Calculated properties

compound	symmetry	case	method	remark	result	experiment
SrAg3Ga2	P6/mmm	neutral strontium-site vacancy (V_Sr), 36-site supercell	r²SCAN+D4	-	electronic density of states near the Fermi level (within about 0.4 eV) 0.399 states/eV per atom	-
Zn2Si2As3Sb	C2	tin incorporated on the antimony sublattice (Sn_Sb), 1/4 substitution	PBEsol	doubtful	total magnetic moment per cell 0.222 μ_B; largest local magnetic moment (spin contribution) 0.051 μ_B	-
Sn5Ge11	Pm	-	HSE06	-	theoretical E_LUMO − E_HOMO 0.072 eV	-
CoPtNi3	R3m	(11-20) surface, 7.7 Å film	HSE06	-	theoretical band-gap energy 0.00 eV	-
Y2RuAgC	P4/mmm	lanthanum incorporated on the yttrium sublattice (La_Y), 1/12 substitution	r²SCAN+SOC	doubtful: it includes the strain energy of another functional's geometry	substitution energy E_sub 0.52 eV	-
chalcopyrite AgGaSe2	-	-	SOGGA	-	C44 20.83 GPa; ν_VRH 0.372; v_L (polycrystal) 3.852 km s⁻¹; S-wave velocity of the polycrystalline material 1.738 km s⁻¹; elastic-constant Debye temperature T_D 202.4 K	C44 = 21.2 GPa (inelastic neutron scattering), Debye temperature = 156 K (chalcopyrite)
Rh5Pd	P4/mmm	-	HSE12s	-	theoretical band-gap energy 0.00 eV	-
LaLu7Si8O28	P1	-	r²SCAN	-	highest zone-center phonon frequency of the computed cell 1064 cm⁻¹; mixing enthalpy with respect to P43212 Lu2Si2O7 and P43212 La2Si2O7 11.50 meV per atom	-